DFT results

* Co5Pt3Ni2 (P4/mmm): AM05 (remark: doubtful: it includes the strain energy of another functional's geometry) ΔH_f 0.00 eV atom⁻¹
* tetragonal RuRh4Al5 (P4/m): PET-OMat-S (machine-learned potential) lowest q = 0 optical phonon frequency ν_opt (minus sign if imaginary) 129.2 cm⁻¹
* cubic barium titanate: GGA-PBEsol Hill-averaged Poisson ratio 0.234, isotropic aggregate V_P 7.363 km s⁻¹, transverse acoustic velocity v_T in polycrystalline form 4.341 km s⁻¹, Debye temperature from elastic constants 616.5 K [experiment: BaTiO3 (P4mm): Poisson's ratio 0.31 (polycrystal), longitudinal speed of sound 5.5 km/s, transverse speed of sound 3160 m/s (298 K, poled ceramic, constant D (piezoelectrically stiffened))]
* hexagonal ordered GaSe0.5S0.5 (P-6m2): rev-vdW-DF2 average volume per atom 23.4 A^3/atom
* cubic LiRuIn2 (Fm-3m): GGA-PBE average volume per atom 17.3 A^3/atom [experiment: volume 16.69 Å³/atom (diffraction)]
* orthorhombic Li4MoFe3P4 (Amm2), biaxially strained by -3% in the (100) plane, cell otherwise fixed: LDA net magnetic moment μ 0.17 μB per atom
* rhombohedral Ni2H (R-3m): optB88-vdW average volume per atom 7.9 A^3/atom
* rhombohedral Ag2MgC2O6 (R-3): GGA-PBEsol total (electronic + ionic) dielectric constant 9.6